According to DFT-r2SCAN, rhombohedral Fe₃CoLi₄O₈ (R3̄m) has a largest local moment of 3.89 Bohr magnetons, a net magnetization of 0.00 T and an energetic preference for ferromagnetism over the lowest-lying alternative ordering of -5.3 meV per magnetic atom.
According to r2SCAN+U, tetragonal CrSr₃SbO₇ (I4mm) has a largest local moment of 2.36 Bohr magnetons, a net magnetization of 0.00 T and an energetic preference for ferromagnetism over the lowest-lying alternative ordering of -59 meV per magnetic atom.
At the DFT-r2SCAN level, TiReF8 (Cmmm) shows a largest local moment of 1.34 Bohr magnetons, a net magnetization of 0.00 T and an energetic preference for ferromagnetism over the lowest-lying alternative ordering of -17 meV per magnetic atom.
According to r2SCAN+rVV10, zinc-blende cobalt(II) selenide has a largest local moment of 2.21 Bohr magnetons, a net magnetization of 0.00 T and an energetic preference for ferromagnetism over the lowest-lying alternative ordering of -204 meV per magnetic atom.
In experiments on SrMnO3 (cubic perovskite, Pm-3m), the ordered moment is 2.6 μB (for Mn). At the r2SCAN+U level, 4H-SrMnO3 (P63/mmc) shows a largest local moment of 2.51 Bohr magnetons, a net magnetization of 0.00 T and an energetic preference for ferromagnetism over the lowest-lying alternative ordering of -71 meV per magnetic atom.
According to r2SCAN+U+rVV10, trigonal KNiPO₄·3H₂O (P3) has a largest local moment of 1.74 Bohr magnetons, a net magnetization of 0.00 T and an energetic preference for ferromagnetism over the lowest-lying alternative ordering of -1 meV per magnetic atom.
In experiments on MnS (Fm-3m), the ordered moment is 5 μB (α, for Mn, low temperature, neutron diffraction). According to DFT-r2SCAN, alpha-manganese sulfide has a largest local moment of 4.30 Bohr magnetons, a net magnetization of 0.00 T and an energetic preference for ferromagnetism over the lowest-lying alternative ordering of -115.7 meV per magnetic atom.
At the DFT-r2SCAN level, trigonal TcLi₂Cl₆ (P3̄1m) shows a largest local moment of 2.02 Bohr magnetons, a net magnetization of 0.00 T and an energetic preference for ferromagnetism over the lowest-lying alternative ordering of -18 meV per magnetic atom.
At the r2SCAN+U+rVV10 level, triclinic NiMnO₆H₆ (P1) shows a largest local moment of 2.63 Bohr magnetons, a net magnetization of 0.00 T and an energetic preference for ferromagnetism over the lowest-lying alternative ordering of -9 meV per magnetic atom.
At the DFT-r2SCAN level, Li2MnNi4Ga3 (R3m) shows a largest local moment of 3.60 Bohr magnetons, a net magnetization of 0.47 T, an abs(P(EF)) of 0.0 % and an energetic preference for ferromagnetism over the lowest-lying alternative ordering of 10 meV per magnetic atom.
As measured, CrO2 (rutile, P42/mnm) has a saturation magnetisation of 0.647 T (293 K). According to r2SCAN+U, orthorhombic chromium dioxide (Pbcn) has a largest local moment of 1.97 Bohr magnetons, a net magnetization of 0.83 T, an abs(P(EF)) of 100 % and an energetic preference for ferromagnetism over the lowest-lying alternative ordering of 72.9 meV per magnetic atom.
According to DFT-HSE06, fergusonite-type europium orthoniobate has a largest local moment of 5.91 Bohr magnetons, a net magnetization of 0.92 T and an energetic preference for ferromagnetism over the lowest-lying alternative ordering of 0.0 meV per magnetic atom.
When Rb2MnCl4 (I4/mmm) is measured, the ordered moment is 4.4 μB (tetragonal, for Mn, 4.2 K). At the r2SCAN+rVV10 level, Rb2MnCl4 (I4/mmm) shows a largest local moment of 4.38 Bohr magnetons, a net magnetization of 0.00 T and an energetic preference for ferromagnetism over the lowest-lying alternative ordering of -55 meV per magnetic atom.
According to DFT-HSE06, triclinic FeMn₃Se₅ (P1) has a largest local moment of 4.34 Bohr magnetons and a net magnetization of 0.45 T.
According to DFT-r2SCAN, orthorhombic Mn₂Ba₂AsP₃ (Imm2) has a largest local moment of 3.75 Bohr magnetons, a net magnetization of 0.00 T and an energetic preference for ferromagnetism over the lowest-lying alternative ordering of -535 meV per magnetic atom.
Measurements on MnFeAs (Cu2Sb type, P4/nmm) find an ordered moment of 3.6 μB (for Mn, M(II) site, mainly Mn). At the DFT-PBE level, MnFeAs (Pnma) shows a largest local moment of 3.08 Bohr magnetons, a net magnetization of 1.13 T, an abs(P(EF)) of 8 % and an energetic preference for ferromagnetism over the lowest-lying alternative ordering of 22 meV per magnetic atom.
According to r2SCAN+U, orthorhombic Mn₃Na₂F₁₂ (Cmm2) (remark: the magnetic order is undecided) has a largest local moment of 4.09 Bohr magnetons, a net magnetization of 0.58 T and an energetic preference for ferromagnetism over the lowest-lying alternative ordering of 0.0 meV per magnetic atom.
According to r2SCAN+U, orthorhombic CrMnF₇ (Imma) has a largest local moment of 2.40 Bohr magnetons, a net magnetization of 0.00 T and an energetic preference for ferromagnetism over the lowest-lying alternative ordering of -3 meV per magnetic atom.
Measurements on YbKO2 (R-3m) find a saturation moment per atom of 0.3675 μB (powder, 0.54 K, pulsed-field magnetization). According to DFT-r2SCAN, rhombohedral YbKO₂ (R3̄m) has a largest local moment of 0.91 Bohr magnetons, a net magnetization of 0.19 T and an energetic preference for ferromagnetism over the lowest-lying alternative ordering of 0.0 meV per magnetic atom.
At the DFT-r2SCAN level, Mn2NiIr (P4/mmm) shows a largest local moment of 3.59 Bohr magnetons, a net magnetization of 0.00 T, an abs(P(EF)) of 0.0 % and an energetic preference for ferromagnetism over the lowest-lying alternative ordering of -11 meV per magnetic atom.
At the r2SCAN+rVV10 level, rhombohedral Cd₂Mn₂KP₃ (R3m) shows a largest local moment of 3.97 Bohr magnetons, a net magnetization of 0.00 T and an energetic preference for ferromagnetism over the lowest-lying alternative ordering of -349 meV per magnetic atom.
According to r2SCAN+rVV10, K2ReI6 (P4/mnc) has a largest local moment of 2.12 Bohr magnetons, a net magnetization of 0.00 T and an energetic preference for ferromagnetism over the lowest-lying alternative ordering of -16 meV per magnetic atom.
According to r2SCAN+U, LiMnFeO3 (Cc) has a largest local moment of 3.89 Bohr magnetons, a net magnetization of 0.00 T and an energetic preference for ferromagnetism over the lowest-lying alternative ordering of -218.3 meV per magnetic atom.
According to r2SCAN+rVV10, tetragonal MnRbN (P4/nmm) has a largest local moment of 3.16 Bohr magnetons, a net magnetization of 0.00 T, an abs(P(EF)) of 0.0 % and an energetic preference for ferromagnetism over the lowest-lying alternative ordering of -312 meV per magnetic atom.
According to DFT-r2SCAN, tetragonal CoMnCaSi₂ (P4/nmm) has a largest local moment of 3.32 Bohr magnetons, a net magnetization of 0.00 T, an abs(P(EF)) of 0.0 % and an energetic preference for ferromagnetism over the lowest-lying alternative ordering of -98 meV per magnetic atom.
At the r2SCAN+rVV10 level, triclinic PuO₂(OH)₂·H₂O (P1) (remark: the magnetic order is undecided) shows a largest local moment of 1.65 Bohr magnetons, a net magnetization of 0.20 T and an energetic preference for ferromagnetism over the lowest-lying alternative ordering of 0.0 meV per magnetic atom.
When EuTe (NaCl type, Fm-3m) is measured, the ordered moment is 6.94 μB (for Eu, extrapolated to 0 K). According to r2SCAN+D3, hexagonal europium telluride (P6₃/mmc) has a largest local moment of 6.91 Bohr magnetons, a net magnetization of 1.16 T, an abs(P(EF)) of 100 % and an energetic preference for ferromagnetism over the lowest-lying alternative ordering of 9 meV per magnetic atom.
At the DFT-r2SCAN level, orthorhombic Mn₅O₄ (C222) shows a largest local moment of 3.80 Bohr magnetons, a net magnetization of 0.00 T and an energetic preference for ferromagnetism over the lowest-lying alternative ordering of -361 meV per magnetic atom.
According to r2SCAN+U+rVV10, monoclinic RuMnBr₅ (C2/m) has a largest local moment of 4.49 Bohr magnetons, a net magnetization of 0.25 T and an energetic preference for ferromagnetism over the lowest-lying alternative ordering of 2 meV per magnetic atom.
At the DFT-r2SCAN level, hexagonal Pb₆GdLi (P6₃/mmc) (remark: the magnetic order is undecided) shows a largest local moment of 7.14 Bohr magnetons, a net magnetization of 0.37 T and an abs(P(EF)) of 19 %.
According to DFT-r2SCAN, Eu2Rh3Au (R-3m) has a largest local moment of 6.79 Bohr magnetons, a net magnetization of 1.33 T, an abs(P(EF)) of 75 % and an energetic preference for ferromagnetism over the lowest-lying alternative ordering of 51 meV per magnetic atom.
At the DFT-r2SCAN level, monoclinic TcCuLa₂O₆ (P2₁/c) shows a largest local moment of 1.58 Bohr magnetons, a net magnetization of 0.00 T and an energetic preference for ferromagnetism over the lowest-lying alternative ordering of -117 meV per magnetic atom.